Computed values

EAM (force field) predicts that Au$_{3}$Ag$_{4}$ [Immm] has a G$_{H}$ of 34.32 GPa, an E$_{Hill}$ of 94.56 GPa, a Poisson's ratio ν$_{H}$ in the Hill approximation of 0.378, a v$_{L}$ (polycrystal) of 3.474 km s⁻¹, a v$_{t}$ (polycrystal) of 1.540 km s⁻¹ and a θ$_{D}$ from elastic constants of 202.2 K. GGA-PBEsol predicts that RbInAsH [P3m1] has an elastic constant C$_{33}$ of 29.23 GPa, an elastic constant C$_{44}$ of 18.15 GPa, a Poisson's ratio ν$_{H}$ in the Hill approximation of 0.240, a v$_{L}$ (polycrystal) of 3.382 km s⁻¹, a v$_{t}$ (polycrystal) of 1.977 km s⁻¹ and a θ$_{D}$ from elastic constants of 221.6 K. PET-OMat-S (machine-learned potential) gives TiNbAl$_{2}$ [P4/mmm] a ΔH$_{f}$ of -0.4 eV/atom. rev-vdW-DF2 predicts that Hf$_{2}$WPd [P4/mmm] (+1.5% uniaxial deformation along [110]) has a mean atomic volume of 18 Å^3/atom. r2SCAN+D3(BJ) gives gray Se a mean atomic volume of 27 Å^3/atom. When it is measured, the volume is 27.10 Å³/atom (diffraction). GFN1-xTB (tight binding) predicts that zinc-blende BP (-1.6% uniaxial deformation along [001]) (remark: without LO-TO splitting) has a highest optical phonon frequency at Γ of 791 cm⁻¹. When unstrained BP (zinc blende, F-43m) is measured, the highest zone-centre phonon is 794 cm⁻¹ (300 K, Raman scattering). B3LYP gives ordered CsPbICl$_{1.5}$Br$_{0.5}$ [Amm2] (remark: doubtful: it includes the strain energy of another functional's geometry) an enthalpy of mixing ΔH$_{mix}$ from the Amm2 end members Cs$_{2}$Pb$_{2}$Cl$_{5}$Br and Cs$_{2}$Pb$_{2}$I$_{5}$Br of 6.690 meV/atom. SG4 gives ordered MoGe$_{0.5}$Si$_{1.5}$ [C2] (remark: doubtful: it includes the strain energy of another functional's geometry) a ΔH$_{f}$ of -0.5 eV/atom. GGA-PBEsol predicts that Sc$_{3}$Pd$_{2}$Zn [P4/mmm] (remark: doubtful: the average over energy may be far from the value at the Fermi level itself, and can even change the other way) has a near-Fermi-level density of states (DOS, window half-width ≈ 0.2 eV) of 0.639 states/eV per atom. r²SCAN predicts that Mn$_{2}$CoZn [P4mm] (P = 10 GPa) has a lattice parameter along the a axis of 2.845 angstrom, a unit-cell parameter c of 5.819 angstrom, a density ρ of 8.255 g cm⁻³, a mean NN distance of 2.440 angstrom, a distance from cobalt to the closest atom in its first coordination shell of 2.376 angstrom and a maximum distance from Co to its first-shell neighbors of 2.999 angstrom. PBEsol+D3(BJ) gives Cu$_{2}$In$_{3}$ [P$\bar{3}$m1] a near-Fermi-level density of states (DOS, window half-width ≈ 0.2 eV) of 0.357 states/eV per atom. MACE-MPA-0 (machine-learned potential) gives PdInSb [P4/nmm] a G$_{H}$ of 17.87 GPa, an E$_{Hill}$ of 49.26 GPa, an elastic constant C$_{11}$ of 86.67 GPa, an elastic constant C$_{12}$ of 66.06 GPa, an elastic constant C$_{13}$ of 51.41 GPa and an elastic constant C$_{33}$ of 95.53 GPa. PET-OMat-S (machine-learned potential) predicts that AlB$_{3}$P$_{2}$As$_{2}$ [P3m1] (ε$_{biax}$ = -1% in the (0001) plane) has a minimum optical phonon frequency ω$_{min}$ at the Γ point (imaginary modes negative) of 76.97 cm⁻¹. r²SCAN predicts that Cs2HgIBr3 [Immm] has a density ρ of 4.565 g cm⁻³, a mean NN distance of 3.062 angstrom, a lattice parameter along the a axis of 5.766 angstrom, a unit-cell edge length b of 5.875 angstrom, a unit-cell parameter c of 17.89 angstrom and an average nearest-neighbor distance at the 2-coordinate I site of 2.937 angstrom. r²SCAN predicts that LaSe$_{2}$ [C2/m] has a lattice parameter along the a axis of 8.395 angstrom, a unit-cell edge length b of 5.394 angstrom, a unit-cell parameter c of 7.998 angstrom, a density ρ of 5.517 g cm⁻³, a mean NN distance of 2.821 angstrom and a lattice angle β of the conventional cell of 99.34 degrees. GGA-PBEsol gives TiAgCu$_{4}$ [F$\bar{4}$3m] a mean atomic volume of 13 Å^3/atom. PBEsol+DMFT gives L12 TiAl$_{3}$ (ε$_{biax}$ = +0.5% in the (001) plane) a largest paramagnetic-state d-shell local moment at long times of 0.177 μB, a maximum short-time (τ = 0) d-shell moment of 1.656 μB and a quasi-particle mass in units of the bare band mass of 1.135. PBEsol+SOC predicts that NaIrS$_{2}$ [P3m1] has a m$_{e}$* of 0.39 m_0. PET-MAD-S 1.6 (machine-learned potential) predicts that BaPbS2 [Pm] has a mean atomic volume of 31 Å^3/atom. DD-r2SCANH gives BaLaAuS$_{3}$ [Cmcm] (at the lattice parameters of BaLaAgS$_{3}$) a calculated band gap E$_{g}$ of 3.0 eV. GGA-PBEsol gives plattnerite (PbO$_{2}$) a mean atomic volume of 14 Å^3/atom. Measurements on it find a volume of 13.88 Å³/atom (diffraction). HSE gives Pt4GeSi [P4mm] a near-Fermi-level density of states (DOS, window half-width ≈ 0.2 eV) of 0.178 states/eV per atom. optPBE-vdW gives Ba$_{4}$Po$_{3}$Te [Pm$\bar{3}$m] a bulk modulus B$_{0}$ of 27 GPa. PET-MAD-S 1.6 (machine-learned potential) gives Pd$_{7}$Au [Fm$\bar{3}$m] a ΔH$_{f}$ of 0.0 eV/atom.